Simulation summary

Calculations on the reaction MoCl5 → MoCl4* + Cl* at a full inhibitor layer of butylsilane (bound by SiH3(nBu) + H* → SiC4H11* + H2; 2.7 per nm²) on a-Al₂O₃ (7.2 OH/nm²) (1.11 nm² cell, gas at 10 Pa) with transition-state theory on r2SCAN+rVV10 (remark: not checked against measurements; an unconfirmed saddle; one patch of a glass that a learned potential made; the product can fall back, so it assumes a further step that takes 1 s; the slab has a lower form; with estimated vibrations) yield a log10(net TOF / s⁻¹) at 250 °C, without competing reactions of -8.9, a log10(net TOF / s⁻¹) at 400 °C, without competing reactions of -10.0 and a log10(net TOF / s⁻¹) at 550 °C, without competing reactions of -10.7.
Calculations on a Zr_Al center in wurtzite AlN (net spin 1 μB at charge 0 and 2 μB at charge -1) with DFT (r2SCAN) (remark: such values missed their lab check) yield a PL FWHM (0 K, hole capture, initial charge -1) of 0.49 eV.
Calculations on an isolated slab with 6 metal-atom layers built from bulk ferroelectric Pca21 HfO₂ in the (001) orientation (polar axis c, with 1 NH3 taken up on each face per 26 Å² cell, faces named by its polarization as cut) with r2SCAN on r2SCAN+rVV10 geometries (remark: not checked against measurements; the film left that phase as it relaxed, and what it became depends on the search) yield a slab energy in excess of the bulk crystal and free NH₃ at 0 K, divided by the total area of both surfaces of 0.991 J/m2 and a total energy referenced to the bulk monoclinic (P21/c) crystal and isolated NH₃ molecules at T = 0 K of 331.7 meV per cation.
With PBEsol ΔSCF on r2SCAN geometries, we obtain for the C_O–N_O center in monoclinic hafnium zirconium oxide HfZrO₄ [Pc, no. 7] (polar orthorhombic phase, Hf and Zr in alternate (001) planes, charge +1, on the O site with 2 Hf at 2.12 to 2.24 Å and 2 Zr at 2.15 to 2.26 Å and the O site with 2 Hf at 2.13 to 2.25 Å and 2 Zr at 2.13 to 2.26 Å, atom: Zr with 5 O at 2.04 to 2.28 Å, 1 N at 2.17 Å and 1 C at 2.20 Å, 2.2 Å from the defect) (remark: such values missed their lab check, which had only other elements; less sure, as charge may have moved towards the hole) a change in zirconium 3d binding energy from its perfect-crystal value of -1.06 eV.
Calculations on As on In's site in zinc-blende InSb [F-43m] (with the pure elements as reservoirs) with r2SCAN+rVV10 with HSE06 band edges (remark: an unsure finite-size correction; a lower state may be missing; not checked against measurements) yield a defect formation energy E^f for a mid-gap Fermi level of 1.53 eV and a stable charge state q at midgap E_F of 1 e.
With r2SCAN with spin–orbit coupling, we obtain for LiSr2Ge3 [Fmmm] (r2SCAN structure, axes a < b < c) a ρ₀λ product along a (constant mean free path approximation) of 60.0 ×10⁻¹⁶ Ω m², a (ρ₀λ)_b, constant mean free path of 161 ×10⁻¹⁶ Ω m², a c-axis ρ₀λ figure of merit in the constant-mean-free-path approximation of 100 ×10⁻¹⁶ Ω m² and a resistivity-mean free path product ρλ in the constant-λ approximation (from the orientationally averaged conductivity) of 91.2 ×10⁻¹⁶ Ω m².
With HSE06 (relaxed in HSE06), we obtain for Cl on O's site in amorphous In-Ga-Zn oxide (In:Ga:Zn = 3:1:1) (at an O site originally bonded to In at 2.10 Å, In at 2.18 Å, In at 2.23 Å, In at 2.40 Å) (remark: a learned potential made the glass; not checked against measurements; one site in one model) an O vacancy filling energy relative to ½Cl₂ (q = 0 empty, q = +1 filled, E_F at the CBM, negative if exothermic) of -2.52 eV and an O vacancy filling energy relative to ½Cl₂ (q = +2 empty, q = +1 filled, E_F at the CBM, negative if exothermic) of -2.15 eV.
Calculations on adsorbed AlHI₂ on Al-terminated Al₃Ta(110) with rev-vdW-DF2 yield a shortest adsorbate-surface Al-Al bond length of 2.63 Å, a smallest bond length between Al of the adsorbate and Ta of the surface of 2.69 Å, a smallest bond length between H of the adsorbate and Al of the surface of 1.77 Å, a smallest bond length between I of the adsorbate and Al of the surface of 2.92 Å, a d(Al–H) in the adsorbate of 1.77 Å and a d(Al–I) in the adsorbate of 2.66 Å.
With hybrid DFT (HSE06), we obtain for the Cᵢ–Oᵢ center in 4H-SiC (4H polytype, charge +1, spin 1/2, about Cs symmetry, nucleus: C with 1 C at 1.44 Å and 3 Si at 1.85 to 1.92 Å, 1.44 Å from the atom with the most spin) an isotropic ¹³C hyperfine coupling constant of -11.9 MHz, a b(¹³C) (where A∥ = a + 2b) of 7.14 MHz, a local spin population from Voronoi analysis of 0.069 electrons, a s-projected spin magnetization within the atom's PAW sphere of -0.001 electrons and a p contribution to the site's PAW-sphere spin magnetisation of 0.022 electrons.
With LAK on r2SCAN geometries, we obtain for an O atom (bonded to 2 Ga and 1 Zn at 1.84 to 1.99 Å) in amorphous InGaZnO₄ quenched at 270 K/ps (defect-free, quenched sample 2) (remark: such values missed their lab check; a learned potential made the glass) a ¹⁷O quadrupolar coupling constant C_Q of 4.99 MHz.
Calculations on the F_O–N_O center in rutile SnO₂ [P4₂/mnm, no. 136] (charge 0, atom: F with 3 Sn at 2.11 to 2.27 Å and 1 N at 2.68 Å, part of the defect) with PBEsol ΔSCF on r2SCAN geometries (remark: such values missed their lab check, which had only other elements) yield a F 1s binding energy minus that of fluorine substituting for oxygen in charge state +1 of -0.67 eV.
With vdW-DF2, we obtain for SiMe3(NHSiMe3) adsorbed on bare Ta(110) (coverage 0.81 per nm², intact) (remark: the same calculation in r2SCAN+rVV10 missed its lab check) an adsorption energy (negative if bound) of -0.50 eV.
Calculations on As on Si's site next to a vacancy of O in α-quartz SiO2 [P3221] (charge 0, spin 1/2, about C1 symmetry, nucleus: O with 1 Si at 1.62 Å and 1 As at 1.77 Å, 3.42 Å from the atom with the most spin) with r2SCAN on HSE06 geometries (remark: in a test radical the isotropic part was over 25% off the all-electron value) yield an isotropic ¹⁷O HFCC of 11.6 MHz and an A_dip(¹⁷O) (A∥ = A_iso + 2A_dip) of -2.37 MHz.
With ωB97X-D3(BJ), we obtain for gaseous PbI4⁺ (doublet, cation of: lead tetraiodide) a zero-point vibrational energy (ZPVE) of 0.063 eV, a lowest normal-mode frequency (harmonic) of 35 cm⁻¹ and a highest harmonic vibrational frequency of 235 cm⁻¹.
Calculations on the band of the up-and-down vibration of H bonded to three Ru (one mode per cell) at the reacting site after the step EtSH → SEt* + H* (EtSH dissociates at a bond to H) on bare Ru(0001) (1.0 nm² cell) with DFT-PBEsol (remark: not checked against measurements; the product may have lower forms) yield an IR intensity per cell from the dynamic dipole normal to the surface of 0.4 km/mol.
With CCSD(T)//ωB97X-D3(BJ), we obtain for the gas-phase dissociative ionization e⁻ + Se(vinyl)2 → Se(vinyl) + C2H3⁺ + 2 e⁻ (remark: not checked against measurements) a 0 K thermochemical limit for the reaction of 11.65 eV.
Calculations on the 12 Ga atoms in amorphous In-Ga-Zn-O (In:Ga:Zn = 4:1:1) (defect-free, quenched sample 1) with r2SCAN with semicore states (remark: such values missed their lab check; a learned potential made the glass) yield an avg. ⁷¹Ga QCC magnitude (C_Q, all sites) of 19.1 MHz, a magnitude of the ⁷¹Ga quadrupole coupling constant C_Q averaged over the 6 atoms with 4 O nearest neighbors of 19.2 MHz and a magnitude of the ⁷¹Ga quadrupole coupling constant C_Q averaged over the 6 atoms with 5 O nearest neighbors of 19.0 MHz.
With HSE06-D3(BJ) on r2SCAN+rVV10 geometries, we obtain for a parallel bilayer of BN in Ab Ab stacking (under a vertical pressure of 2 GPa, sites lettered from the bottom, anions in capitals) (remark: not checked against measurements; sensitive to the layer spacing, which this method didn't relax) an energy (enthalpy) relative to Ab Bc stacking of 39.66 meV per unit cell.
Calculations on gaseous NiCl2(thf) (name: dichloro(tetrahydrofuran)nickel) with ωB97X-D3(BJ) yield a zero-point vibrational energy (ZPVE) of 3.324 eV.
Calculations on Gd-doped wurtzite GaN with Gd on 33.3% of cation sites ((0001) film at +2% biaxial strain, one quasi-random Ga32Gd16N48 cell) with r2SCAN+rVV10 yield a cell volume divided by the number of cation sites of 27.39 Å³, a unit-cell c/a ratio of 1.511, a ⟨u⟩ of 0.3967 and a mean in-plane stress (tensile positive) of 4.4 GPa.
With PBEsol on r2SCAN geometries, we obtain for a W_Ta center in trigonal tantalum carbide Ta₂C [P-3m1, no. 164] (rich limits set by the pure elements or spontaneous vacancies, ignoring other compounds) (remark: not checked against measurements) an E_sol(W), Ta-rich, μ_W = E_bulk(W) of 0.74 eV and an E_sol(W), C-rich, μ_W = E_bulk(W) of -0.26 eV.
Calculations on GaMe3 adsorbed on hydroxylated anatase TiO2(001), with 4.7 terminal OH per nm² (coverage 0.78 per nm², intact) with RPA+rSE@PBEsol//r2SCAN+rVV10 (remark: not checked against measurements; the real surface's reconstruction is left out) yield an adsorption energy (negative if bound) of -0.95 eV.
With RPBE + Boltzmann transport with electron-phonon scattering, we obtain for cubic CaIn intermetallic [Pm-3m, no. 221] (remark: the same calculation in r2SCAN missed its lab check on Hall coefficients for a constant mean free path; the lattice has imaginary phonons at 295 K in one or more functionals) a 295 K ordinary Hall coeff. (low field, − for electrons, + for holes) of -0.586 ×10⁻¹⁰ m³/C and a lattice-scattering-limited Hall mobility at 295 K of 3.7 cm² V⁻¹ s⁻¹.
With rev-vdW-DF2, we obtain for cubic Sc₂O₃ a V/N of 11.9 A^3/atom. Measurements on it find a volume of 11.80 Å³/atom (diffraction).